Simulation summary

trigonal BaCaAg2Zn2 in #164 / MS-B86bl / electronic DOS in a window of about ±0.2 eV centered on the Fermi energy 0.607 states/eV per atom
L-Mg2NF, (110) plane strained biaxially by -1% / GGA-PBEsol / strain component in the direction normal to (110) 0.393 %
orthorhombic W3V in #63 / MACE-MPA-0 (machine-learned potential) / arithmetic mean of the Voigt and Reuss shear moduli 121.9 GPa / VRH Young's modulus 325.4 GPa / Poisson's ratio (Voigt–Reuss–Hill average) 0.335 / longitudinal sound velocity v_l (polycrystalline) 5.513 km/s / transverse acoustic velocity v_T in polycrystalline form 2.749 km/s / θ_D from elastic constants 368.3 K
tetragonal ScNbSn in #129 / MACE-MPA-0 (machine-learned potential) / cell volume per atom 21.7 Å³ per atom
trigonal Ga2AlN3 in #156, +2% uniaxial strain parallel to [0001] / DFT-LDA / calculated electronic band gap 2.21 eV [measured: Ga2AlN3 (alloy, P63mc): band gap 4.09 eV (film, photoluminescence peak)]
TiSiO4 in I-4, +3% biaxial strain in the (001) plane / HSE / calculated minimum direct band gap 5.858 eV
Nb3V2Fe in P2/m / PET-OMat-S (machine-learned potential) / highest Gamma-point phonon wavenumber of the calculated cell 256.7 cm-1
monoclinic TaBiO5 in #15, in the VBiO5 lattice / r²SCAN / ε(0) 9.7